First-principles data

* InNaO<sub>2</sub> [R-3m], uniaxial [1-100] strain of -2.4%: r2SCAN0 calculated band-gap energy 4.73 eV; vs observed: unstrained InNaO2 (rhombohedral delafossite, R-3m): band gap 3.9 eV (powder, diffuse reflectance spectroscopy)
* Mg<sub>2</sub>SiO<sub>4</sub> [P-3m1], -1.6% (0001) biaxial strain: r2SCAN electron effective mass m* 0.42 m₀
* Pb<sub>5</sub>GeO<sub>8</sub> [P-1], -2% (001) biaxial strain: LAK (remark: doubtful) electron effective mass m* 1.24 m₀
* Au8Zn2Al [C2/m]: PBEsol bulk modulus K 147 GPa
* Zr2ScFe2Cu [I4mm], +2.4% biaxial strain in the (110) plane: r2SCAN unit-cell parameter a 4.458 angstrom, c-axis length 20.06 angstrom, D<sub>calc</sub> 6.715 g/cm³, mean nearest-neighbour distance 2.733 angstrom, shortest Sc nearest-neighbour distance 2.743 angstrom, distance from Sc to its farthest first-shell neighbor 3.615 angstrom
* Cd<sub>2</sub>Cu<sub>2</sub>Cs<sub>2</sub>Se<sub>3</sub>S [Cm], uniaxial ε_[100] = +2.25%, ε<sub>⊥</sub> = 0: PBEsol electron effective mass m* 0.28 m₀
* Al<sub>6</sub>W<sub>2</sub>Ti [C222], external pressure of 12 GPa: r2SCAN unit-cell parameter a 4.759 angstrom, lattice parameter b 8.218 angstrom, c-axis length 6.677 angstrom, D<sub>calc</sub> 7.343 g/cm³, mean nearest-neighbour distance 2.577 angstrom, shortest Ti nearest-neighbour distance 2.650 angstrom
* TiCaSeO<sub>6</sub> [P312], using the CaGeSeO<sub>6</sub> cell parameters: r2SCAN Hill shear modulus 57.88 GPa, E<sub>VRH</sub> 152.8 GPa, C<sub>11</sub> 294.6 GPa, C<sub>12</sub> 157.3 GPa, C<sub>13</sub> 78.31 GPa